DFT results

RPBE gives LuAg₂ (space group I4/mmm) an E_form of -0.30 eV per atom.
r2SCAN meta-GGA gives orthorhombic EuMnO₃ an E_form of -2.75 eV per atom.
OFR2 predicts that Nb4AlC3 (space group P63/mmc) has an E_form of -0.67 eV per atom.
MS2 predicts that C15 HfZn₂ has an E_form of -0.25 eV per atom.
HSE06 hybrid DFT gives K2AgVS4 (space group Fddd) an E_form of -1.05 eV per atom.
LAK gives WB₄ (space group P6₃/mmc) an E_form of -0.20 eV per atom.
RPBE predicts that Zn₃In₂S₆ (space group P3m1) has an E_form of -0.59 eV per atom.
r2SCANh predicts that NiPS₃ (space group C2/m) has an E_form of -0.53 eV per atom.
PET-OMATPES (a learned potential that was trained on r2SCAN), at its own relaxed structure and not DFT's predicts that L21 Pd₂HfAl has an E_form of -0.85 eV per atom.
PET-MAD (a learned potential that was trained on r2SCAN), at its own relaxed structure and not DFT's predicts that Ni3Sn-type LaAl₃ (space group P6₃/mmc) has an E_form of -0.50 eV per atom. When it is measured, the formation enthalpy is -0.456 eV/atom (powder, direct calorimetry).
vdW-DF-cx gives B2 TiOs an E_form of -0.72 eV per atom.
PBE+D3 predicts that B20 PtAl (space group P213) has an E_form of -1.05 eV per atom. Experiment gives PtAl (P213) a formation enthalpy of -47.95 kcal/mol (298 K).